Computed values

[DFT (LDA)] Mg3Tm (space group Pm-3m): magnetization M = 0.31 μB/atom
[DFT-PBEsol] Mn3Ge (space group Pm-3n), -2% uniaxial strain along [001]: magnetization M = 0.55 μB/atom [expt.: unstrained Mn3Ge (D0_22, I4/mmm): saturation moment per atom = 0.23 μB (298 K, composition Mn3.4Ge)]
[AM05] Ba₂ZrMnO₆ (space group P4/mmm, tetragonal) (remark: not the ground state): magnetization M = 0.30 μB/atom
[DFT-PBE] nickel, started as Fmmm: magnetization M = 0.66 μB/atom [expt.: saturation moment per atom = 0.616 μB (fcc, ground state, T = 0)]
[DFT-PBEsol] iron monoboride (space group Pnma, orthorhombic), spins alternating (010) planes: magnetization M = 0.00 μB/atom [expt.: FeB (FeB type, Pnma): saturation moment per atom = 0.56 μB (bulk magnetic measurements)]
[DFT (LDA)] TiIrO₃ (space group R3c, rhombohedral): magnetization M = 0.03 μB/atom
[DFT (r2SCAN)] Ba₃V₃C₂O₁₂ (space group P-62m, hexagonal): magnetization M = 0.25 μB/atom
[AM05] MgMnTe₂ (space group Cm, monoclinic), +2.25% uniaxial strain along [001]: magnetization M = 0.00 μB/atom
[DFT-PBEsol] HfMn₆Sn₆ (space group P6/mmm, hexagonal), +1.5% uniaxial strain along [0001]: magnetization M = 0.99 μB/atom
[DFT (LDA)] Ti₄Co₅Ni (space group P4/mmm, tetragonal) (remark: doubtful): magnetization M = 0.07 μB/atom
[DFT-PBEsol] NaMn₂InTe₄ (space group I-42m, tetragonal), +4.5% uniaxial strain along [110]: magnetization M = 0.00 μB/atom
[DFT-PBEsol] Fe₅Co₂PtNi₂ (space group P4/mmm, tetragonal): magnetization M = 1.87 μB/atom
[PBE+D3(BJ)] NiBrI (space group R3m), +1.5% biaxial strain in the (0001) plane: magnetization M = 0.00 μB/atom
[DFT-PBEsol] Co2PdFe (space group P21/m), -1.5% biaxial strain in the (001) plane: magnetization M = 1.56 μB/atom
[DFT (r2SCAN)] BaFe2P2O8 (space group P-1), +2.4% uniaxial strain along [010], other dimensions held: magnetization M = 0.62 μB/atom
[DFT (r2SCAN)] CoPt₂Ni (space group Pmm2, orthorhombic): magnetization M = 0.91 μB/atom
[DFT-PBE] InFe₂GaO₆ (space group P-3m1, trigonal), +1.5% biaxial strain in the (10-10) plane: magnetization M = 0.86 μB/atom
[PBE+D3(BJ)] Mo2VReS8 (space group P-6m2): magnetization M = 0.10 μB/atom
[DFT-PBE] CoPtPdNi (space group Cmmm), +1.5% uniaxial strain along [001], other dimensions held: magnetization M = 0.80 μB/atom
[DFT-PBE] VTiNbO₆ (space group Cm, monoclinic), +1.5% biaxial strain in the (001) plane: magnetization M = 0.22 μB/atom
[DFT-PBE] V₄Si₃Sb₅ (space group P-4m2, tetragonal): magnetization M = 0.00 μB/atom
[PBE+U] Co₂Cr₃NiO₈ (space group R-3m, rhombohedral): magnetization M = 0.29 μB/atom
[LAK] HfTaTiO₆ (space group Imm2, orthorhombic): magnetization M = 0.11 μB/atom
[rSCAN] ReMnAl₂Pb₂ (space group P-4m2, tetragonal): magnetization M = 0.49 μB/atom
[DFT-PBE] LaScNiO₄ (space group I4mm, tetragonal): magnetization M = 0.08 μB/atom
[hybrid DFT (HSE06)] TlTiOSe (space group Pmm2, orthorhombic) (remark: doubtful: the k-mesh, or the interpolation on it, may be too coarse): magnetization M = 0.15 μB/atom
[DFT-PBE] CoSb₂Te₄, freestanding sheet, -1.5% biaxial strain in its plane: magnetization M = 0.15 μB/atom
[optB88-vdW] Ti₃Mn₃InSb (space group Amm2, orthorhombic), +0.8% biaxial strain in the (001) plane (remark: doubtful): magnetization M = 0.53 μB/atom
[DFT-PBEsol] hcp Co (space group P63/mmc), -2% biaxial strain in the (0001) plane: magnetization M = 1.54 μB/atom [expt.: unstrained Co (P63/mmc): saturation moment per atom = 1.72 μB (single crystal, Magnetization curves down to 2.4 K)]
[hybrid DFT (HSE06)] CaFeOS (space group Cmc2₁, orthorhombic): magnetization M = 0.00 μB/atom
[RPBE] KFe₂S₆ (space group Fd-3m, cubic), at 8 GPa (remark: not the ground state): magnetization M = 0.30 μB/atom
[DFT (r2SCAN)] dichromium triselenide (space group R-3, rhombohedral), on the lattice of Cr2S3: magnetization M = 0.00 μB/atom